First-principles data

- Ge4Te3Se (space group R-3m): r²SCAN+rVV10 volume 27.4 Å^3/atom
- CoGa2GeNi2 (space group #19): r2SCAN volume 12.2 Å^3/atom
- Cu2Si2Y (space group #139): r2SCAN volume 15.6 Å^3/atom
- Ca6Li2O11Sc4 (space group #164): r2SCAN volume 12.8 Å^3/atom
- Zr3W2N8 (space group Cmce): r2SCAN volume 13.4 Å^3/atom
- Co3Ge (space group #225): r2SCAN volume 11.3 Å^3/atom
- B6CoScV (space group #51): r2SCAN volume 8.3 Å^3/atom
- Lu4S11Sc9Si2 (space group #2): r2SCAN volume 18.8 Å^3/atom
- AsCs2Te3Tl (space group #198): r²SCAN+rVV10 volume 42.2 Å^3/atom
- CdNi2O4 (space group #166): r2SCAN volume 10.9 Å^3/atom
- Al4NiO8Zn (space group #216): r²SCAN+U volume 9.4 Å^3/atom
- Mg4Se3S (space group R3m): r²SCAN+rVV10 volume 19.6 Å^3/atom
- Cr3FeO12Tb4 (space group #10): r²SCAN+rVV10 volume 10.8 Å^3/atom
- TlYSe2 (space group R-3m): r²SCAN+rVV10 volume 28.6 Å^3/atom
- Ag2CaO12Sc2SiV2 (space group #142): r2SCAN volume 12.3 Å^3/atom
- Cd2CuS2Sb2Se4Tl (space group #121): r2SCAN volume 27.5 Å^3/atom
- ordered GeTe0.5Se0.5 (space group #160): HSE06 volume 25.6 Å^3/atom
- AlVO4 (space group P3121): r²SCAN+U volume 15.5 Å^3/atom
- B2BaIrOs (space group #66): r2SCAN volume 18.1 Å^3/atom
- CaVO(AsO4) (space group P21): r2SCAN volume 12.3 Å^3/atom
- BCo (space group #63): r2SCAN volume 7.6 Å^3/atom [expt.: BCo (Pnma): volume 7.86 Å³/atom (diffraction)]
- CuTe3 (space group Im-3m): r²SCAN+rVV10 volume 26.3 Å^3/atom
- InN (space group #62): r2SCAN volume 16.7 Å^3/atom [expt.: InN (P63mc): volume 15.39 Å³/atom (diffraction)]
- Pd2RhSn4 (space group #166): r2SCAN volume 20.9 Å^3/atom
- MgO7Pd3 (space group #148): r2SCAN volume 12.0 Å^3/atom
- In3S4 (space group C2/m): r2SCAN volume 22.8 Å^3/atom [expt.: In3S4 (Fd-3m): volume 22.02 Å³/atom (diffraction)]
- BO3Y (space group #19): HSE06+D3 volume 11.5 Å^3/atom [expt.: BO3Y (Cmcm): volume 10.89 Å³/atom (diffraction)]
- FIn2O2 (space group #73): r²SCAN+rVV10 volume 14.4 Å^3/atom
- HfNiSi (space group #216): r2SCAN volume 15.8 Å^3/atom
- CoISc (space group #216): r2SCAN volume 19.3 Å^3/atom
- KS3U (space group #62): r2SCAN volume 27.6 Å^3/atom
- ordered Hf2Te0.5S0.5 (space group #164): r2SCAN volume 21.3 Å^3/atom